Simulation summary

Compound, Space group, Case, Functional, Result, experimental value
β-MgMoO4, -, "Zn dopant on a Mg site (site 2 of 2), 1 in 4", r²SCAN, computed largest eigenvalue gap in the neighborhood of the Fermi level 3.932 eV; computed highest occupied to lowest unoccupied eigenvalue gap 3.932 eV, "undoped MgMoO4 (C2/m): band gap = 4.97 eV (single crystal, optical absorption edge)"
(010)-oriented TiVO4 surface, P21/m, 7.3 Å film, r²SCAN, net magnetic moment μ 0.17 Bohr magnetons per atom, -